First-principles data

Mg2SiO4 (Fd-3m, no. 227) (temperature: 300) was studied in PET-OMAD, anharmonic (SCPH), on a structure that the potential relaxed and DFT didn't, where its lowest static mode wavenumber in the superlattice at 300 K from SCPH using a machine-learned force field equals 177 cm-1, its static-limit frequency of the lowest-lying mode that doubles the unit cell, from SCPH at 300 K with a machine-learned force field equals 177 cm-1, its anharmonicity measure σ including zero-point motion at 300 K from SCPH with a machine-learned potential equals 0.20, its vibrational free energy at 300 K from SCPH with a machine-learned potential equals 71.7 meV atom⁻¹, its dynamical stabilization temperature (SCPH, machine-learned potential) equals 0.0 K and its MLIP-based SCPH anharmonicity σ at T = 300 K excluding zero-point fluctuations equals 0.17.
Cd5TeS4 (I-4, no. 82) (carriers: holes) was studied in HSE06 with spin-orbit coupling where it matters, averaged at 300 K, over all directions, where its HSE06 mean hole effective mass mh* equals 1.02 m_e.
the In13Co4(001) surface (C2/m, no. 12) was studied in RPBE, where its RPBE ΔE_ads(*N) equals 0.17 eV.
GaMnNi2 (I4/mmm, no. 139) was studied in r²SCAN+rVV10, where its heat of formation equals -0.40 eV/atom. As measured, GaMnNi2 (Fm-3m) has a formation enthalpy of -119 kJ/mol (give or take 0.04, by high-temperature direct reaction calorimetry).
Within r²SCANh, Cu3AsSe2S2 (C2, no. 5) is found to have a calculated minimum direct band gap of 0.50 eV, a theoretical density of 5.16 g/cc and a signed distance to the hull of all other phases (positive above) of 7 meV atom⁻¹.
AlWSi (P3212, no. 153) was studied in DFT-r2SCAN, where its signed spin polarisation of the current (majority +, minority −) equals 0.00 %, its minimum plasma energy ħω_p over all directions equals 2.58 eV, its largest principal plasma frequency equals 4.10 eV, its ρλ product equals 18.0 10⁻¹⁶ Ω m², its best-axis resistivity scaling figure of merit ρ0 × λ equals 12.0 10⁻¹⁶ Ω m² and its (ρλ)_max (worst axis) equals 23.9 10⁻¹⁶ Ω m².
The neutral Mg vacancy in BeMgTe2 (I-42d, no. 122) (Mg-rich limit) was studied in DFT-r2SCAN, where its defect formation energy equals 4.01 eV.
Within DFT-r2SCAN, PtNb7 (P4/mmm, no. 123) is found to have a theoretical density of 9.96 g/cc, a signed distance to the hull of all other phases (positive above) of 16 meV atom⁻¹, an atomization energy per atom of 6.55 eV/atom and a DOS at the Fermi level of 0.65 per eV per atom.
the In5Cu2Ba(100) surface (Immm, no. 71) was studied in DFT-r2SCAN, where its surface energy equals 0.66 J/m².
the La3O3Se(100) surface (C2/m, no. 12) was studied in DFT-r2SCAN, where its workfunction equals 2.27 eV.
Within DFT-r2SCAN, the InNi2Y2(111) surface (Cmmm, no. 65) (non-spin-polarized) is found to have a workfunction of 3.59 eV.
Within DFT-r2SCAN, thiospinel Zr2CuS4 is found to have a theoretical density of 4.41 g/cc, a signed distance to the hull of all other phases (positive above) of -1 meV atom⁻¹, an atomization energy per atom of 5.42 eV/atom and a DOS at the Fermi level of 0.40 per eV per atom.